According to r²SCAN, Na$_2$AlGaSe$_4$ (#82) has a V/N of 26.3 Å3/atom. According to GGA-PBEsol, Sc$_2$InGaO$_6$ (#164) (-3% strain applied along the [0001] axis) has a V/N of 11.9 Å3/atom. At the r²SCAN level, YAsTe (#129) (pressure: 1.5 GPa) shows a V/N of 24.7 Å3/atom. According to HSE06+D3(BJ), Hf$_2$Zr$_2$S$_5$Te$_3$ (#6) has a V/N of 24.2 Å3/atom. According to r2SCAN+SOC, Cs$_2$HgI (#63) has a V/N of 55.9 Å3/atom. At the r²SCAN level, MgCdZnO$_3$ (#186) shows a V/N of 13.2 Å3/atom. At the GGA-PBEsol level, ZrPt2In (Fm-3m) shows a V/N of 17.8 Å3/atom. At the GGA-PBEsol level, Hf$_5$ZrO$_6$ (#174) shows a V/N of 12.3 Å3/atom. According to HSE, LaAgGa6 (P4/mmm) has a V/N of 20.0 Å3/atom. At the LDA level, Mg3BN3 (P4/mmm) (+2% biaxial strain in the (001) plane) shows a V/N of 10.6 Å3/atom. Experimentally, unstrained Mg3BN3 (P63/mmc) has a volume of 12.46 Å³/atom (diffraction). According to PET-MAD-S 1.6 (machine-learned potential), TaRu$_5$Si$_4$ (#123) (pressure: 2 GPa) has a V/N of 12.9 Å3/atom. At the MACE-MPA-0 (machine-learned potential) level, SrTa$_2$Si$_2$C (#123) shows a V/N of 18.0 Å3/atom. At the HSE level, SrMgCu$_2$Hg$_2$ (#164) shows a V/N of 22.3 Å3/atom. At the GGA-PBEsol level, Ca$_6$S$_5$Te (#12) shows a V/N of 23.8 Å3/atom. At the r²SCAN level, Cs$_2$AuH (#166) shows a V/N of 39.9 Å3/atom. At the vdW-DF-cx level, Ba$_2$PdCuP$_2$ (#187) shows a V/N of 23.2 Å3/atom. At the HISS level, ZrPdLi (#42) shows a V/N of 17.1 Å3/atom. At the MACE-MPA-0 (machine-learned potential) level, C49 HfSi2 (Cmcm) (at 4 GPa) shows a V/N of 15.7 Å3/atom. Experiment gives HfSi2 (Cmcm) at ambient pressure a volume of 16.23 Å³/atom (diffraction). At the GGA-PBEsol level, MgIn$_2$HfO$_6$ (#146) (-3% strain applied along the [11$\bar{2}$0] axis) shows a V/N of 12.0 Å3/atom. At the HSE06+D3(BJ) level, KGaSSe (#160) shows a V/N of 21.6 Å3/atom. At the PET-OMat-S (machine-learned potential) level, Ga$_2$AlP$_2$As (#119) (pressure: 4 GPa) shows a V/N of 20.7 Å3/atom. According to GGA-PBEsol, Ti3Pt4 (I4/mmm) (+0.8% uniaxial strain along [100]) has a V/N of 15.6 Å3/atom. According to HSE, Ga$_2$Al$_3$N$_3$P$_2$ (#160) (pressure: 2.5 GPa) has a V/N of 13.9 Å3/atom. At the MACE-MPA-0 (machine-learned potential) level, In$_2$BiSbS$_6$ (#31) (biaxially strained by +1.5% in the (100) plane) shows a V/N of 26.3 Å3/atom.